crystal  symmetry  system  theory  remark  result  experiment
In3Al3P5Bi  Cm  -  DFT-PBEsol  without LO-TO splitting  highest phonon wavenumber at q = 0 (without LO–TO splitting) 426 cm-1  -
r-boron nitride  -  (0001) plane strained biaxially by +0.75%  r2SCAN+rVV10  -  strain-induced change in total energy 3.269 meV/atom; average in-plane normal stress (+ tensile, − compressive) 8.254 GPa  -
Cu2Ge4Sb5As  Cm  -  DFT-r2SCAN  -  a-axis lattice constant 7.327 Å; lattice constant b 12.64 Å; c lattice constant 7.325 Å; mass density 5.713 g/cm3; mean nearest-neighbor separation 2.492 Å; conventional-cell β 109.3 deg  -
lutetium nitride Lu4N3  I4/mmm  in the Y4N3 lattice  r2SCAN+SOC  -  D(E) averaged from about 0.2 eV below to about 0.2 eV above EF 0.344 states/eV per atom  -
rutile germanium(IV) oxide  -  +2.4% strain along [110], no Poisson relaxation  DFT-HSE06  -  calculated band gap Eg 3.42 eV  unstrained GeO2 (rutile, P42/mnm): band gap = 4.68 eV (10 K, optical absorption)
intermetallic Zr2TiZn  P4/mmm  -  MS1  -  V/N 19.5 Å3/atom  -
LiScNiSi  F-43m  -  Hartree-Fock  without LO-TO splitting  highest phonon wavenumber at q = 0 (without LO–TO splitting) 436 cm-1  -
intermetallic MgPtPdSn  F-43m  -  DFT-PBEsol  -  lowest Γ-point phonon frequency excluding acoustic modes (imaginary reported as negative) 86.08 cm-1; λep 0.744; 300 K electron mean free path 6.876 nm  -
barium strontium indium phosphide Ba2SrIn2P4  C2/m  -  DFT-HSE06  -  mean nearest-neighbour distance of P 2.564 Å  -
intermetallic CaYIrRh3  R3m  +1.2% shear, axes [0001] and [1-100]  mBEEF  -  D(E) averaged from about 0.2 eV below to about 0.2 eV above EF 0.783 states/eV per atom; strain-induced change in total energy 0.469 meV/atom; σ_shear 0.693 GPa  -
Zn2SnSiO6  R3  +3.6% biaxial strain in the (11-20) plane  DFT-PBEsol  -  total (electronic + ionic) dielectric constant 21.9  -
ilmenite-type zinc tin trioxide  R-3  uniaxial strain ∥ [0001]: +1.2%  rigid-ion Morse (force field)  -  lowest Γ-point phonon frequency excluding acoustic modes (imaginary reported as negative) 124.0 cm-1  -
Pb4ZnTeSe4  I4/m  -  DFT-r2SCAN  -  formation enthalpy -0.56 eV/atom  -
intermetallic CaScNi2Al4  Amm2  -  MACE-MPA-0 (machine-learned potential)  -  V/N 16.9 Å3/atom  -
Cu3PTe4  P-43m  -  DFT-HSE06  doubtful: it includes the strain energy of another functional's geometry  formation enthalpy -0.06 eV/atom  -
ordered Mg0.6Zn0.4S  I-4m2  -  DFT-PBEsol  -  calculated band gap Eg 2.67 eV  -
yttrium niobium silicide YNbSi  P4/nmm  -  PET-MAD-S 1.6 (machine-learned potential)  -  lowest Γ-point phonon frequency excluding acoustic modes (imaginary reported as negative) 120.5 cm-1  -
barium zirconium trisulfide  Cmmm  -  PET-OMat-S (machine-learned potential)  without LO-TO splitting  highest phonon wavenumber at q = 0 (without LO–TO splitting) 366 cm-1  -
indium thallium aluminum antimonide In2TlAl2Sb5  Imm2  -  DFT-PBEsol  -  lowest Γ-point phonon frequency excluding acoustic modes (imaginary reported as negative) 23.99 cm-1  -
Ge5Sn3  R3m  -  GFN1-xTB (tight binding)  without LO-TO splitting  highest phonon wavenumber at q = 0 (without LO–TO splitting) 272 cm-1  -
BaAuSiGe2  I4mm  -  DFT-r2SCAN  -  mass density 7.705 g/cm3; mean nearest-neighbor separation 2.751 Å; a-axis lattice constant 4.638 Å; c lattice constant 10.17 Å; ⟨dNN⟩ (Si site, 5-fold coordination) 2.624 Å  -
MgGa2SiN4  I-42m  9 GPa  DFT (LDA)  -  calculated minimum direct band gap 3.522 eV  -
Cd3S2Se  Cmc21  -  DFT-PBEsol  -  formation enthalpy -0.62 eV/atom  -
intermetallic Hf2Rh  I4/mcm  -  MACE-MPA-0 (machine-learned potential)  -  lowest Γ-point phonon frequency excluding acoustic modes (imaginary reported as negative) 61.90 cm-1  -
ZnAlBO4  I-4  (001) plane strained biaxially by +1.6%  DFT-r2SCAN  -  total (electronic + ionic) dielectric constant 7.0  -
RhPSe  P213  10 GPa  DFT-PBEsol  without LO-TO splitting  highest phonon wavenumber at q = 0 (without LO–TO splitting) 424 cm-1  -
palladium copper antimonide PdCu4Sb  F-43m  +3.38% shear, axes [001] and [110]  PET-OMAD-S (machine-learned potential)  -  strain-induced change in total energy 1.812 meV/atom; σ_shear 1.293 GPa  -
intermetallic ScMnAu4  P4/mmm  -  DFT-HSE06  -  V/N 17.8 Å3/atom  -
lanthanum tungsten nitride  Pmc21  -  DFT-r2SCAN  -  V/N 13.1 Å3/atom  -
nickel platinum fluoride NiPtF6  R-3  (10-10) plane strained biaxially by +0.75%  B1WC  -  largest atomic spin magnetic moment 1.760 Bohr magnetons  -
strontium indium oxide Sr3InO  Pm-3m  (001) plane strained biaxially by +1%  DFT-PBEsol  -  (ρλ)_c 19.21 10⁻¹⁶ Ω m²; strain-induced change in total energy 0.457 meV/atom; average in-plane normal stress (+ tensile, − compressive) 0.326 GPa  -
intermetallic TiNi3In2  P4/mmm  -  DFT-r2SCAN  -  ρ(300 K) 22.9 μΩ-cm  -